First-principles data

- Si: silicon with 2 B added and 3 Si removed, structure 6b781f: PBEsol E_rel (start = 0) 0.20 eV
- GaAs: GaAs with 2 N and 1 O added, and 1 As removed, in charge state +1, structure 05879f: PBEsol E_rel (start = 0) -0.98 eV
- GaSb at a strain of +1.45%: PBEsol energy above the parent binary compounds 0.0 meV/atom
- PdLaSi₂ [Cmcm]: PBE volumetric mass density 6.31 g/cm3, energy above the convex hull of competing phases 16 meV/atom, cohesive energy 5.13 eV atom⁻¹, D(E_F) 0.44 per eV per atom
- Zr₅Hg₂N₄ [P3̄m1]: r²SCAN net spin moment 0.00 Bohr magnetons per atom
- TiHgTe₂ [P6₃/mmc], (0001) face, different surface termination: r²SCAN surface energy per unit area 0.17 J/m2
- marcasite-type RuP₂ [Pnnm], (101) face: r2SCAN+rVV10 surface energy per unit area 1.91 J/m2
- cubic PbF₂: HSE06 theoretical smallest direct gap 5.86 eV, theoretical electronic band gap E_g with SOC included 5.34 eV; vs measured: band gap 5.84 eV (298 K, reflectance)
- AlN [Fm3̄m], (100) face: r2SCAN+rVV10 surface energy per unit area 1.80 J/m2
- Sn₁₇PdSe₃₆ [P3̄m1]: r2SCAN+rVV10 net spin moment 0.00 Bohr magnetons per atom
- KLaHfO4 [P-421m]: r²SCAN volumetric mass density 6.30 g/cm3, energy above the convex hull of competing phases -14 meV/atom, cohesive energy 6.57 eV atom⁻¹
- ZrThTe₆ [Pm]: r2SCAN+rVV10 formation energy from the elements -0.95 eV atom⁻¹